DFT results

crystal  space group  case  method  remark  result  experimental value
MAX-phase Mo2GaC  -  Co dopant on a Mo site, substitution level 1/16  PBEsol  -  substitution energy 0.58 eV  -
6R-TaSe2  -  Br dopant on a Se site (site 1 of 4), substitution level 1/16  r2SCAN  doubtful: it includes the strain energy of another functional's geometry  substitution energy -0.14 eV  -
FeSbO4  Cmmm  -  PBEsol  doubtful: it relaxed to a cell whose proportions differ from the given one's by over 8%  density of states within about 0.4 eV of the Fermi level 0.390 states/eV per atom; spin polarisation near the Fermi level -45.94 %; shear modulus (Hill average) 84.87 GPa; Young's modulus (Hill average) 219.6 GPa; largest spin moment on one atom 3.633 μB; Poisson's ratio (Hill average) 0.294  -
InTe  Fm-3m  Be dopant on an In site, substitution level 1/16  r2SCAN  -  density of states within about 0.4 eV of the Fermi level 0.411 states/eV per atom  -
Ni4GeSi3  Pmn21  -  r2SCAN  -  energy of formation -0.41 eV/atom  -
TaIr  Pmma  (100) face, t_film = 13.7 Å  HSE06  -  density of states within about 0.2 eV of the Fermi level 0.441 states/eV per atom  -
Sr2SiO4  Fddd  -  vdW-DF-cx  doubtful: it includes the strain energy of another functional's geometry  energy of formation -3.20 eV/atom  Sr2SiO4 (phase not stated): formation enthalpy -2304.5 kJ/mol (298 K)
Hf2Mo3Ge4  P2_1/c  -  r2SCAN  -  lattice constant a 6.842 Å; lattice constant b 6.840 Å; lattice constant c 6.706 Å; density 10.53 g/cm³; mean distance to the nearest neighbour 2.584 Å; β of the conventional cell 109.9 °  -
HgZn2Se3  Cc  (010) face, t_film = 12.3 Å  PBEsol  -  theoretical band gap 1.05 eV  -
Ba2CN2BrI  Cm  neutral I monovacancy, 28-atom supercell  PBEsol  -  mean outward shift of the defect site's first shell of neighbours -0.120 Å; largest shift of a host atom 0.212 Å  -
Ti5AlPb2  I4/mcm  (101) face, t_film = 9.3 Å  PBEsol  -  work function 3.93 eV  -
BaP2O4H4  Ccce  -  r2SCAN+D3(BJ)  -  lattice constant a 6.271 Å; lattice constant b 15.04 Å; lattice constant c 6.135 Å  a = 6.239, b = 15.584, c = 6.173 Å (296 K, diffraction, on the paper's own axes)
TaNb7O12  R3  -  SevenNet-l3i5+D3(BJ) (machine-learned potential)  -  energy of mixing from Nb2O3 and Ta2O3 in the R-3 structure -27.98 meV/atom  -
RhCo2Ni  P3m1  -  r2SCAN  -  net moment 1.27 μB/atom  -
Cu2ZnSnSSe3  P1  -  r2SCAN  -  lattice constant a 5.626 Å; lattice constant b 5.629 Å; lattice constant c 6.872 Å  -
PrCo2Si2  I4/mmm  -  PBEsol  -  lattice constant a 3.890 Å; lattice constant c 9.682 Å; density 7.139 g/cm³; mean distance to the nearest neighbour 2.418 Å; shortest distance between two atoms 2.266 Å  -